According to SOGGA, Nb3Mo (C2/m) has a density of states within about 0.4 eV of the Fermi level of 0.994 states/eV per atom. According to r2SCAN meta-GGA, Ni7Cu (Fm-3m) (in the Ni7Ag lattice) (remark: without LO-TO splitting) has a highest zone-center phonon frequency of 260 cm-1. At the PET-OMAD-S (machine-learned potential) level, RbTlHgS2 (P2/c) shows a shear modulus (Hill average) of 4.39 GPa, a Young's modulus (Hill average) of 11.47 GPa, a highest zone-centre vibration of the computed cell of 354.7 cm⁻¹, a Poisson's ratio (Hill average) of 0.307, a longitudinal speed of sound in a polycrystal of 1.675 km/s and a transverse speed of sound in a polycrystal of 0.884 km/s. At the DFT (PBEsol) level, La2TeS (P63/mmc) shows a formation energy of -1.9 eV/atom. According to SevenNet-0 (machine-learned potential), BaAg2SnO4 (I222) has a shear modulus (Hill average) of 17.73 GPa, a Young's modulus (Hill average) of 48.20 GPa, a Poisson's ratio (Hill average) of 0.359, a longitudinal speed of sound in a polycrystal of 3.534 km/s, a transverse speed of sound in a polycrystal of 1.657 km/s and an elastic Debye temperature of 215.1 K. According to r2SCAN meta-GGA, BiAgSeS (P3m1) has a volume of 26 Å³/atom. At the PET-OMat-S+D3(BJ) (machine-learned potential) level, Al3PAs2 (Pmm2) shows a volume of 22 Å³/atom. At the r2SCAN meta-GGA level, copper(II) molybdate-III (under biaxial strain of -3% in the (010) plane) (remark: not the ground state) shows a lattice constant b of 4.990 Å, a lattice constant c of 5.699 Å, a density of 5.753 g/cm³, a mean distance to the nearest neighbour of 1.821 Å, a shortest distance from Mo to its first shell of neighbours of 1.753 Å and a longest distance from Mo to its first shell of neighbours of 2.317 Å. Experimentally, CuMoO4 (P-1) has a = 4.737, b = 4.872, c = 5.864 Å (crystal structure determination, on the paper's own axes). At the HSEsol level, TiV2CN2 (P-3m1) shows a lowest optical phonon at the zone centre (negative if imaginary) of 176.1 cm⁻¹. According to r2SCAN+SOC, Ge2Si3C3 (P3m1) (+1.5% [11-20]/[1-100] shear strain) has a density of states within about 0.2 eV of the Fermi level of 0.207 states/eV per atom, an energy relative to the unstrained cell of 1.029 meV/atom and a shear stress of 1.701 GPa. At the HSE06 hybrid DFT level, AlPbTe3 (P-31m) shows a theoretical band gap of 0.0 eV. According to rVV10, aluminium chloride (R-3) (at a pressure of 1.5 GPa) has a theoretical smallest direct gap of 5.159 eV. At the PET-OMat-S (machine-learned potential) level, BeCdZn2Te4 (Cm) shows a volume of 29 Å³/atom. According to HSE06 hybrid DFT, GdCuO2 (P63/mmc) (at a pressure of 3 GPa) has a net magnetic moment of 1.8 μB/atom. According to HSEsol+SOC, SrHOBr (P63mc) has a bulk modulus of 38 GPa. At the DFT (PBEsol) level, W2GeC (P63/mmc) shows an elastic constant C33 of 352.6 GPa, an elastic constant C44 of 115.6 GPa, a Poisson's ratio (Hill average) of 0.348, a longitudinal speed of sound in a polycrystal of 5.056 km/s, a transverse speed of sound in a polycrystal of 2.442 km/s and an elastic Debye temperature of 346.4 K. According to HSE06 hybrid DFT, KLiHgSe2 (I-4m2) has a theoretical smallest direct gap of 1.462 eV. At the DFT (PBEsol) level, SrMn2Sb2 (P-3m1) (under biaxial strain of -2% in the (0001) plane) (remark: not the ground state; without LO-TO splitting) shows a highest zone-center phonon frequency of 244 cm-1. According to r2SCAN meta-GGA, La6Cu2SiGeSe14 (P3) (ε = -3.6% along [1-100], all other strain components zero) has a mean distance to the nearest neighbour of 2.480 Å, a shortest distance from Ge to its first shell of neighbours of 2.321 Å and a longest distance from Ge to its first shell of neighbours of 2.371 Å. According to DFT (PBEsol), PbCd2S3 (Imm2) ([001] axis strained uniaxially by +1.5%) has a static dielectric constant of 11. At the PET-OMat-S (machine-learned potential) level, ScCo4Zn (F-43m) ([111] axis strained uniaxially by +3%) shows an energy relative to the unstrained cell of 5.216 meV/atom and a uniaxial stress, positive in tension of 4.293 GPa. According to DFT-LDA, NbCo2B2 (Fmmm) has a density of states within about 0.4 eV of the Fermi level of 0.638 states/eV per atom. According to HSE06 hybrid DFT, Sn4S5 (I4/m) has a volume of 24 Å³/atom. At the HSEsol+SOC level, Y3Zn2CdIn6 (C2/m) shows a density of states within about 0.4 eV of the Fermi level of 0.285 states/eV per atom and an energy of mixing from YZnIn2 and YCdIn2 in the P4/mmm structure of 2.848 meV/atom.